## tetragonal TlInSSe in P4/mmm, +1.2% equibiaxial strain in (100)
PBE results
mean atomic volume: 26 Å³/atom

## In2GaAlS6 in P-6m2
MACE-MPA-0+D3(BJ) (machine-learned potential) results
mean atomic volume: 21 Å³/atom

## tetragonal HfSnS4 in P-4m2
PBE results
mean atomic volume: 22 Å³/atom

## 2H-MoTe2 in P63/mmc
rev-vdW-DF2 results
mean atomic volume: 25 Å³/atom
expt.: volume = 24.96 Å³/atom (diffraction)

## Ba2SrZr3O9 in Pmm2
rigid-ion Morse (force field) results
remark: doubtful
mean atomic volume: 15 Å³/atom

## tetragonal GaAl2P3 in I-4m2
PBE results
mean atomic volume: 21 Å³/atom

## Sc2PbTe4 in Pnma
PBE results
mean atomic volume: 31 Å³/atom

## CdMg2Sn in F-43m
PBE results
mean atomic volume: 25 Å³/atom

## orthorhombic Sb2SSeI2 in Pmn21
SevenNet-0+D3(BJ) (machine-learned potential) results
mean atomic volume: 30 Å³/atom

## Al3B5C in Amm2, +3% biaxial strain in the (001) plane
PBE results
mean atomic volume: 9 Å³/atom

## tetragonal BaSrZr2O6 in P4/mmm, +0.8% [100] uniaxial strain
PBEsol results
mean atomic volume: 14 Å³/atom

## cubic Ti3SnC4 in P-43m
GFN1-xTB (tight binding) results
mean atomic volume: 12 Å³/atom

## cubic Ag3Mo in Fm-3m
PBE results
remark: not the ground state
mean atomic volume: 17 Å³/atom

## orthorhombic SnGeSi2Se8 in Pmmm
PBE+D3 results
mean atomic volume: 24 Å³/atom

## cubic Co3AlB in Pm-3m
MS2 results
remark: doubtful
mean atomic volume: 11 Å³/atom

## tetragonal NbNiAl2 in I-4m2, +1% [100] uniaxial strain
MACE-MPA-0 (machine-learned potential) results
mean atomic volume: 15 Å³/atom

## orthorhombic InGaPSb in Pmm2
PBE results
mean atomic volume: 28 Å³/atom

## Ta2Nb3C5 in P-6m2
PBEsol results
mean atomic volume: 11 Å³/atom

## Ag2TaNbO6 in R3, -2% biaxial strain in the (11-20) plane
PBE results
mean atomic volume: 12 Å³/atom

## hexagonal TaNbC2 in P-6m2, +2.25% equibiaxial strain in (10-10)
PBEsol results
mean atomic volume: 12 Å³/atom

## CdSn3O4 in P4mm
rev-vdW-DF2 results
mean atomic volume: 18 Å³/atom

## dhcp Al in P63/mmc
PBE+D3(BJ) results
mean atomic volume: 16 Å³/atom
expt.: Al (Fm-3m): volume = 16.60 Å³/atom (diffraction)

## YSc2AlN4 in I4/mmm
PBEsol results
mean atomic volume: 11 Å³/atom

## tetragonal GeSi3O8 in P-4m2, at a pressure of 6 GPa
rigid-ion Morse (force field) results
mean atomic volume: 17 Å³/atom

## rhombohedral TlSbO3 in R-3
PBEsol results
mean atomic volume: 18 Å³/atom
expt.: TlSbO3 (P6322): volume = 17.40 Å³/atom (diffraction)

## rhombohedral In2Ga2AlAs5 in R3m, R3m-type order, 14% pairs of dissimilar atoms
r²SCAN results
mean atomic volume: 25 Å³/atom

## Cs2Au2Zr2PN3 in Fmm2
PET-OMAD-S (machine-learned potential) results
mean atomic volume: 26 Å³/atom

## monoclinic TiRuO4 in P21/c
MACE-MPA-0 (machine-learned potential) results
mean atomic volume: 10 Å³/atom

## cubic Ca3GeS in Pm-3m
PBE results
mean atomic volume: 29 Å³/atom

## MnBr2 in C2/m, +0.8% biaxial strain in the (001) plane
r²SCAN+rVV10 results
mean atomic volume: 27 Å³/atom

## trigonal Al3As2Sb in P3m1, -0.75% [0001] uniaxial strain
PET-MAD-S 1.6 (machine-learned potential) results
mean atomic volume: 25 Å³/atom

## trigonal HfMoN2 in P-3m1, +1.5% [1-100] uniaxial strain
r²SCAN results
mean atomic volume: 11 Å³/atom